First-principles data

| Formula | Symmetry | Theory | Remark | Result | experimental value |
|---|---|---|---|---|---|
| Ba3Lu4O9 | R3 | HSE06 hybrid DFT | - | calculated direct band gap 5.03 eV | band gap = 5.64 eV (powder, diffuse reflectance) |
| Suzuki-type Na6CdCl8 | - | HSE06 hybrid DFT | - | calculated direct band gap 5.58 eV; density 2.45 g/cm3; E_hull (compound itself excluded from the hull) -9 meV per atom | - |
| trigonal BiScTeO6 | P-31c | HSE06 hybrid DFT | - | calculated direct band gap 3.52 eV; calculated band gap including spin-orbit coupling 3.12 eV | - |
| monoclinic Na5BiO5 | C2/m | HSE06 hybrid DFT | - | calculated direct band gap 2.64 eV | - |
| InGa2P3 | Imm2 | r2SCAN+rVV10 | - | calculated direct band gap 1.72 eV | - |
| M-GdTaO4 | - | HSE06 hybrid DFT | - | calculated direct band gap 5.90 eV; calculated band gap including spin-orbit coupling 5.72 eV | - |
| tetragonal CaMg3GeN4 | I41/a | HSE06 hybrid DFT | - | calculated direct band gap 3.52 eV; calculated band gap including spin-orbit coupling 3.42 eV; density 3.52 g/cm3; E_hull (compound itself excluded from the hull) -23 meV per atom | - |
| Cd2ZnTe3 | Imm2 | HSE06 hybrid DFT | - | calculated direct band gap 1.64 eV; calculated band gap including spin-orbit coupling 1.35 eV; density 5.63 g/cm3; E_hull (compound itself excluded from the hull) 7 meV per atom | - |
| rhombohedral HgAlSbTe | R3m | HSE06 hybrid DFT | - | calculated direct band gap 0.96 eV | - |
| monoclinic K2CN2 | C2/m | HSE06 hybrid DFT | - | calculated direct band gap 4.67 eV | - |
| Ba2Lu2O5 | Ima2 | r2SCANh | - | calculated direct band gap 3.48 eV; density 7.32 g/cm3; E_hull (compound itself excluded from the hull) 38 meV per atom | - |
| rhombohedral K4MgF6 | R-3c | HSE06 hybrid DFT | - | calculated direct band gap 8.47 eV | - |
| tetragonal Ca3MgSe4 | P4/mmm | HSE06 hybrid DFT | - | calculated direct band gap 2.98 eV | - |
| SrCa(O2)2 | C2 | r2SCANh | - | calculated direct band gap 5.21 eV; density 3.85 g/cm3; E_hull (compound itself excluded from the hull) 20 meV per atom | - |
| LaRhSe3 | Pnma | HSE06 hybrid DFT | - | calculated direct band gap 0.71 eV | - |
| monoclinic RbNa2NbO4 | P21/m | HSE06 hybrid DFT | - | calculated direct band gap 5.36 eV; calculated band gap including spin-orbit coupling 5.34 eV | - |
| monoclinic Zn(N3)2 | C2 | HSE06 hybrid DFT | - | calculated direct band gap 5.00 eV | - |
| orthorhombic Sr2PrInSe5 | Cmc21 | HSE06 hybrid DFT | 4f levels left out | calculated direct band gap 2.12 eV | - |
| As2Se3 | Pnma | HSE06+D3 | - | calculated direct band gap 1.27 eV; density 5.62 g/cm3; E_hull (compound itself excluded from the hull) 23 meV per atom | As2Se3 (amorphous): density = 4.62 g/cm³ (bulk glass); As2Se3 (phase not stated): smallest direct gap = 2.2 eV (single crystal, optical absorption and photoconduction) |
| Ba2HfO4 | I4/mmm | HSE06 hybrid DFT | - | calculated direct band gap 5.06 eV | - |
| tetragonal AgBSe2 | I-42d | HSE06 hybrid DFT | - | calculated direct band gap 2.56 eV; calculated band gap including spin-orbit coupling 2.52 eV | - |
| tetragonal SrBi2Ta2O9 | - | HSE06 hybrid DFT | - | calculated direct band gap 4.02 eV; density 8.94 g/cm3; E_hull (compound itself excluded from the hull) 29 meV per atom | SrBi2Ta2O9 (Cmc21): band gap = 3.94 eV (photoconductivity); SrBi2Ta2O9 (orthorhombic layered perovskite, Cmc21): density = 8.785 g/cm³ (theoretical density from lattice constants) |
| trigonal Ga2S3 | P-3m1 | HSE06+D3 | - | calculated direct band gap 1.51 eV; density 4.25 g/cm3; E_hull (compound itself excluded from the hull) 129 meV per atom | Ga2S3 (Cc): band gap = 3.2 eV; Ga2S3 (monoclinic, wurtzite superstructure, Cc): density = 3.77 g/cm³ |
| monoclinic SrCaLaBiO6 | P21 | r2SCANh | - | calculated direct band gap 4.11 eV; calculated band gap including spin-orbit coupling 3.94 eV; density 6.42 g/cm3; E_hull (compound itself excluded from the hull) -26 meV per atom | - |